crystal & symmetry & case & method & remark & result & expt. \\
\hline
GeMn2W & P4/mmm, no. 123 & +2.25% biaxial strain in the (001) plane & r2SCAN & - & lattice parameter along the a axis 3.043 Å; unit cell dimension c 5.589 Å; theoretical density 11.76 g/cm^3; avg. NN distance rNN 2.560 Å; shortest Mn–neighbor distance in the first coordination shell 2.555 Å; longest Mn bond length in the first coordination shell 3.043 Å & - \\
BaSSe2 & P-42_1m, no. 113 & - & HSE06 & - & computed Eg^dir 2.065 eV & - \\
C3MoNbV2 & R3m, no. 160 & - & MACE-MPA-0 (machine-learned potential) & - & lowest optical phonon frequency at Γ (imaginary shown as negative) 89.60 1/cm & - \\
HSScSe & Cmc2_1, no. 36 & +2% biaxial strain in the (010) plane & HSE06+D3(BJ) & - & computed Eg^dir 2.519 eV; optical transition energy (median) 6.062 eV & - \\
VRu2Ga & P42/mmc & - & WC & doubtful: it includes the strain energy of another functional's geometry & energy relative to the Fm-3m ordering 52.05 meV/atom & - \\
AgNi3Cu2 & P-3m1 & - & r2SCAN & - & density of states within about 0.4 eV of the Fermi energy 0.901 states/eV per atom; spin polarisation near the Fermi level -58.93 %; Voigt–Reuss–Hill shear modulus 62.84 GPa; VRH Young's modulus 167.9 GPa; elastic modulus C11 277.8 GPa; elastic modulus C12 121.9 GPa & - \\
Al3As5In3Sb & P3m1, no. 156 & - & PET-MAD-S 1.6 (machine-learned potential) & - & volume 26.5 Å3/atom & - \\
HfSc2Zn3 & P4/mmm, no. 123 & - & PET-OMat-S (machine-learned potential) & without LO-TO splitting & highest phonon wavenumber at q = 0 (without LO–TO splitting) 210 1/cm & - \\
BiGaO6Te & P312, no. 149 & - & SCAN+rVV10 & - & formation energy from the elements -1.54 eV atom⁻¹ & - \\
In2Ir4MoW & P4/mmm, no. 123 & - & LAK & doubtful: it includes the strain energy of another functional's geometry & formation energy from the elements -0.25 eV atom⁻¹ & - \\
Mg4RhHg2Ag & R-3m & - & r2SCAN & - & volume 17.9 Å3/atom & - \\
AlAs2BGaP & P1, no. 1 & - & r2SCAN & - & volume 18.8 Å3/atom & - \\
RbFeGaF6 & P312 & +3.6% shear strain between [0001] and [1-100] & PBEsol & doubtful: the cells may differ in a second way, such as a distortion that only some of them made, so their differences needn't come from the stated change & E(ε) − E(0) 0.779 meV/atom & - \\
FeHgLa2O6 & R-3, no. 148 & - & MGGAC & - & net magnetic moment μ 0.40 μB per atom & - \\
β-PbO & Pbcm & - & r2SCAN+rVV10 & - & onset energy of strong light absorption (abs. coeff. 10/μm) 2.993 eV; reflectivity R(λ = 589 nm) 22.34 %; refractive index at 589 nm 2.792; extinction coefficient k at 589 nm 0.000; refractive index at 193 nm 1.963; extinction coefficient k at 193 nm 1.550 & refractive index = 2.61 (mineral optics) \\
Ta4CoRh & F-43m & - & PBEsol & not the ground state; doubtful & lowest optical phonon frequency at Γ (imaginary shown as negative) -40.42 1/cm & - \\
La4N5Zr & I4/m, no. 87 & - & r2SCAN-L & - & computed bandgap 0.00 eV & - \\
palmierite-type strontium orthovanadate & - & +1% biaxial strain in the (10-10) plane & PBEsol & - & computed bandgap 3.57 eV & unstrained Sr3V2O8 (rhombohedral, R-3m): optical gap = 3.85 eV (fundamental absorption boundary, optical absorption) \\
OSbSe & I4/mmm, no. 139 & - & r2SCAN & - & volume 19.2 Å3/atom & - \\
AuGd3In3Pt2 & P-62m, no. 189 & - & PBEsol & - & theoretical density 11.88 g/cm^3; avg. NN distance rNN 2.887 Å; lattice parameter along the a axis 7.710 Å; unit cell dimension c 3.811 Å; mean distance between the gadolinium site and the 11 closest atoms 3.176 Å & - \\
HfTiFe4 & P-3m1 & - & PBEsol & - & elastic modulus C13 100.2 GPa; elastic modulus C33 327.8 GPa; elastic modulus C44 75.72 GPa; max. atomic spin moment ms 1.537 μ_B; Voigt-Reuss-Hill Poisson ratio ν_VRH 0.272; polycrystalline P-wave velocity 5.199 km/s & - \\
Ag9Cr2Ti & P4/mmm, no. 123 & on the lattice of TiCr2Pt9 & LDA & - & net magnetic moment μ 0.88 μB per atom & - \\
CuMnO2 & P-1, no. 2 & +1% uniaxial strain along [100] & HSE06 & - & net magnetic moment μ 0.00 μB per atom & - \\
Zn4SSe2Te & I-42m & - & PET-MAD-S 1.6 (machine-learned potential) & - & Voigt–Reuss–Hill shear modulus 29.16 GPa; VRH Young's modulus 75.13 GPa; elastic modulus C11 83.88 GPa; elastic modulus C12 46.44 GPa; elastic modulus C13 46.89 GPa; elastic modulus C33 83.95 GPa & - \\